DFT results

HSE run on wurtzite BP (P63mc) finished: theoretical direct gap Eg,dir = 3.635 eV [observed: BP (F-43m): smallest direct gap = 4.25 eV (film, photo- and electroreflectance)]
LDA run on hexagonal ZnSe finished: theoretical direct gap Eg,dir = 1.134 eV [observed: band gap = 2.8 eV (wurtzite)]